rock salt hafnium nitride (Fm-3m, No. 225), (001) biaxial strain, ε = -1.5%; r2SCAN; density of states within about 0.2 eV of the Fermi energy: 0.283 states/eV per atom; avg. Fermi velocity v_F: 11.38 10⁵ m/s
monoclinic Cd₄S₂SeTe (C2/m, No. 12); LDA; density of states within about 0.2 eV of the Fermi energy: 0.181 states/eV per atom
hexagonal cupric oxide (CuO) (P6₃mc, No. 186); LDA; density of states within about 0.2 eV of the Fermi energy: 1.042 states/eV per atom; avg. Fermi velocity v_F: 2.427 10⁵ m/s; shear modulus (VRH average): 21.94 GPa; isotropic Young's modulus in the Voigt–Reuss–Hill (VRH) scheme: 63.01 GPa; C11: 170.0 GPa; C12: 138.6 GPa [measured: CuO (C2/c): shear modulus 47 GPa (polycrystal, measured elastic data extrapolated to full density), Young's modulus 125 GPa (polycrystal, measured elastic data extrapolated to full density)]
L12 Ni₃Fe; optB88-vdW; density of states within about 0.2 eV of the Fermi energy: 0.746 states/eV per atom; avg. Fermi velocity v_F: 3.230 10⁵ m/s; spin polarisation in the vicinity of the Fermi level: -60.01 %; maximum site-projected spin moment: 2.911 μ_B [measured: ordered moment 3.1 μB (single crystal, for Fe, 300 K, atomically ordered, neutron scattering)]
trigonal SnWS₃Se (P3m1, No. 156), (0001) biaxial strain, ε = +1%; vdW-DF-cx; density of states within about 0.2 eV of the Fermi energy: 0.276 states/eV per atom
orthorhombic AlRuAuIr (Pmmm, No. 47), under an applied pressure of 9 GPa; PBEsol; density of states within about 0.2 eV of the Fermi energy: 0.760 states/eV per atom; avg. Fermi velocity v_F: 4.165 10⁵ m/s
orthorhombic TaW₅ (Cmmm, No. 65); PBE; density of states within about 0.2 eV of the Fermi energy: 0.413 states/eV per atom; shear modulus (VRH average): 134.3 GPa; isotropic Young's modulus in the Voigt–Reuss–Hill (VRH) scheme: 348.4 GPa
orthorhombic RuNbO₄ (Cmmm, No. 65); r2SCAN (remark: doubtful: the average over energy may be far from the value at the Fermi level itself, and can even change the other way); density of states within about 0.2 eV of the Fermi energy: 0.586 states/eV per atom
cubic NbMgO₃ (Pm-3m, No. 221); PBE; density of states within about 0.2 eV of the Fermi energy: 0.281 states/eV per atom
Hg2F (P-3m1), on the lattice of Ag2F; PBE; density of states within about 0.2 eV of the Fermi energy: 0.311 states/eV per atom; avg. Fermi velocity v_F: 6.970 10⁵ m/s
tetragonal TaTiN₂ (P4/mmm, No. 123); r2SCAN; density of states within about 0.2 eV of the Fermi energy: 0.433 states/eV per atom
hexagonal NbVC₂ (P-6m2, No. 187), (0001) biaxial strain, ε = -3%; revPBE; density of states within about 0.2 eV of the Fermi energy: 0.601 states/eV per atom; avg. Fermi velocity v_F: 3.372 10⁵ m/s; strain energy: 28.90 meV atom⁻¹; average in-plane normal stress (+ tensile, − compressive): -15.66 GPa
hexagonal CrLaGe₃ (P6₃/mmc, No. 194), (0001)-plane biaxial strain: -3%, cell clamped out of plane; PW91; density of states within about 0.2 eV of the Fermi energy: 0.335 states/eV per atom; spin polarisation in the vicinity of the Fermi level: -56.86 %; maximum site-projected spin moment: 1.608 μ_B [measured: unstrained CrLaGe3 (hexagonal perovskite, P63/mmc): ordered moment 1.4 μB (for Cr, 5 K, neutron powder diffraction)]
α-hafnium; LDA; density of states within about 0.2 eV of the Fermi energy: 0.820 states/eV per atom; avg. Fermi velocity v_F: 3.834 10⁵ m/s
RuNiCuAl (P4mm), +2% uniaxial strain along [001], other dimensions held; r2SCAN; density of states within about 0.2 eV of the Fermi energy: 0.956 states/eV per atom; avg. Fermi velocity v_F: 2.693 10⁵ m/s
hexagonal WNbS₂Se₂ (P-6m2, No. 187), under an applied pressure of 2 GPa; r2SCAN+rVV10; density of states within about 0.2 eV of the Fermi energy: 0.441 states/eV per atom
orthorhombic Sn₂Ni₂CuAu₃ (Amm2, No. 38); PBE; density of states within about 0.2 eV of the Fermi energy: 0.471 states/eV per atom
tetragonal Al₂Co₄NbTi (P-4m2, No. 115), (001) biaxial strain, ε = +1%; PBE (remark: doubtful: the average over energy may be far from the value at the Fermi level itself, and can even change the other way); density of states within about 0.2 eV of the Fermi energy: 0.921 states/eV per atom
CeOTe, two-dimensional crystal; r2SCAN (remark: doubtful); density of states within about 0.2 eV of the Fermi energy: 0.719 states/eV per atom
orthorhombic Si₄C₃Ge (Pmm2, No. 25), under an applied pressure of 8 GPa; rev-vdW-DF2; density of states within about 0.2 eV of the Fermi energy: 0.143 states/eV per atom
trigonal VTiBa₂S₆ (P-3m1, No. 164), +1.5% [11-20] uniaxial strain; PBE (remark: doubtful); density of states within about 0.2 eV of the Fermi energy: 0.310 states/eV per atom
trigonal Cr₄TaCN₄ (P3m1, No. 156); PW91; density of states within about 0.2 eV of the Fermi energy: 0.589 states/eV per atom
tetragonal bismuth dioxide (BiO₂) (P4₂/mnm, No. 136); LDA (VWN); density of states within about 0.2 eV of the Fermi energy: 0.381 states/eV per atom
V4CN3 (P3m1); LDA; density of states within about 0.2 eV of the Fermi energy: 0.773 states/eV per atom